Calculated properties

Crystal; Symmetry; System; Method; Remark; Calculated Eg [eV]; experiment
trigonal Na3Li3As2; No. 156; -; HSE06@PBE; -; 1.30; -
Ge4SSe2Te; Pm; -; PBE0@PBE; -; 1.75; -
wurtzite AlAs; -; -; PBEsol0; -; 3.04; AlAs (F-43m): band gap = 2.16 eV
M'-type DyTaO4; -; -3% strain along [010], no Poisson relaxation; r²SCANh; not the ground state; 3.91; -
monoclinic Ga3ScO6; No. 8; -; RPBE; -; 2.41; -
tetragonal TiHfCN; No. 123; biaxially strained by +2.25% in the (001) plane; DFT-PBE; -; 0.00; -
tetragonal WNbCuAl5; No. 123; -; DFT-PBE; -; 0.00; -
GaP; -; -; DFT-HSE06; -; 2.31; band gap = 2.26 eV (300 K)
monoclinic InGaS3; No. 12; biaxially strained by +1% in the (100) plane; PBE0@PBE; -; 2.17; unstrained InGaS3 (P61): band gap = 2.73 eV (imaging spectroscopic ellipsometry)
B1 BeO; -; -; PBE0; -; 10.91; BeO (bromellite, P63mc): band gap = 10.2 eV
W2MoS5Se; -; sheet; DFT-PBEsol; -; 1.71; -
tetragonal Hf2GeSiO8; No. 82; -; HSE06@PBE; -; 6.37; -
monoclinic Li6TaNbO16; No. 5; -; DFT (LDA); -; 2.14; -
monoclinic NaCrTeS4; No. 10; -; DFT-PBE; -; 0.54; -
monoclinic ZrSiC2; No. 8; under 1.5 GPa; optB86b-vdW; -; 0.32; -
tetragonal V3B2; No. 127; [001], [100] shear strain component = +3%; BLYP; -; 0.00; unstrained V3B2 (P4/mbm): band gap = 0 eV (metallic, no gap)